{"compound": "AuNi₃Y₂Ge₄", "space_group": "P4̄m2", "method": "r²SCAN", "elastic modulus c11 [GPa]": 205, "elastic modulus c12 [GPa]": 67.0, "elastic modulus c13 [GPa]": 106, "elastic modulus c33 [GPa]": 199, "elastic modulus c44 [GPa]": 60.1, "elastic modulus c66 [GPa]": 37.1}
{"compound": "InMgBiBr₆", "space_group": "P3̄1c", "method": "r2SCAN+rVV10", "average Bader volume of Bi [Å^3]": 22.1, "average Bader volume of Mg [Å^3]": 6.0, "average Bader volume of In [Å^3]": 31.2, "average Bader volume of Br [Å^3]": 40.1}
{"compound": "C₃H₈MnN₂O₆", "space_group": "Pna2₁", "method": "r2SCAN+U+rVV10", "magnetic moment per atom [μB/atom]": 0.00}
{"compound": "EuH2", "space_group": "P63/mmc", "method": "r2SCAN+U", "average on-site plus induced spin moment μs per Eu [Bohr magnetons]": 7}
{"compound": "Pb₂KP₅O₁₅", "space_group": "Pc", "method": "r²SCAN", "volume per atom [Å3/atom]": 14.0, "measured": "volume 14.07 Å³/atom (296 K, diffraction)"}
{"compound": "Gd₅Sb₃", "space_group": "P6₃/mcm", "method": "r2SCAN+rVV10", "volume per atom [Å3/atom]": 28.3}
{"compound": "RbScS₂O₈", "space_group": "P3̄m1", "method": "r2SCAN shifted to the HSE06 gap", "photon energy at which the direct absorption coefficient reaches 1 μm⁻¹ [eV]": 6.40, "theoretical optical absorption onset relative to Eg [eV]": 0.22, "photon energy at which the direct absorption coefficient reaches 10 μm⁻¹ [eV]": 6.63, "optical absorption coefficient for vertical transitions at a wavelength of 589 nm [per μm]": 0.00, "ideal PCE at 0.5 μm absorber thickness (direct transitions only) [%]": 0.0}
{"compound": "LaScIn", "space_group": "P4/nmm", "method": "r²SCAN", "real part of the relative permittivity at 633 nm": -2.4, "optical dielectric constant (imaginary part, 633 nm)": 19}
{"compound": "NpTeCl9", "space_group": "P-1", "system": "237Np Mössbauer spectrum", "method": "r2SCAN+rVV10", "Np Mössbauer isomer shift with respect to NpAl₂ [mm/s]": -28}
{"compound": "Al₂Pt₂Ba", "space_group": "P2₁/c", "method": "r²SCAN", "D(EF) [per eV per atom]": 0.42}
{"compound": "HfCu₂Fr₂Se₄", "space_group": "C222", "method": "r2SCAN+rVV10", "EFG Vzz (Se) [×10²¹ V/m²]": 11.8, "selenium electric field gradient (EFG) asymmetry parameter": 0.67}
{"compound": "IrBa₅Br₅", "space_group": "C2/m", "method": "r2SCAN+rVV10 shifted to the HSE06 gap", "refractive index at 589 nm in a direction 6° from the b axis": 2.20, "refractive index at 589 nm for light polarized at 8° to a": 2.34, "refractive index at 589 nm nearly normal to the ab plane": 2.38}